Calculated properties

PET-OMAD-S (machine-learned potential) gives C1 N1 Nb2 [Fd-3m] a formation enthalpy of -1.0 eV per atom.
PBEsol gives Cd1 Cu1 Eu1 Pd1 [F-43m] a volume per atom of 19 Å³/atom.
When Cd0.5Zn0.5S0.5Se0.5 (wurtzite, P63mc) is measured, the band gap is 2.45 eV (film, 300 K, optical transmission). GW (G₀W₀@PBE) gives Cd1 S1 Se1 Zn1 [P3m1] (under 4 GPa) a computed min. direct gap of 1.570 eV.
rev-vdW-DF2 gives Bi3 Ge1 Sb1 Te7 [P3m1] ((0001)-plane biaxial strain: -4.5%, cell clamped out of plane) a computed band gap of 0.0 eV.